Calculated properties

compound  space group  system  functional  remark  calculated minimum direct band gap [eV]  observed
HfSnGeSiO8  Pmmm  -  HSE  -  3.178  -
Zn3CSe  R32  -  DFT-LDA  -  0.955  -
GaAl2N3  P3m1  +1% biaxial strain in the (0001) plane, other dimensions held  rSCAN  -  3.304  GaAl2N3 (alloy, P63mc): band gap 4.87 eV (film, optical transmittance and reflectance)
Sc3GaO6 (scandium gallium oxide)  R3  biaxially strained by -3% in the (11-20) plane  revTPSS  -  4.584  -
ordered W0.5Mo0.5Se2  P-6m2  -  HSE  -  1.825  W0.5Mo0.5Se2 (alloy, P63/mmc): smallest direct gap 1.6 eV (80 K, reflectance)
ZnC2S4  P2_1/c  ε_[001] = -0.5%, uniaxial  r²SCAN+D3(BJ)  doubtful: the gap is so narrow that the bands may be crossed or inverted  0.187  -
AlBN2  P-62m  -  GGA-PBE  -  2.556  -
BiAlO3 (bismuth aluminum oxide)  I4/mcm  -  HSE  -  2.715  -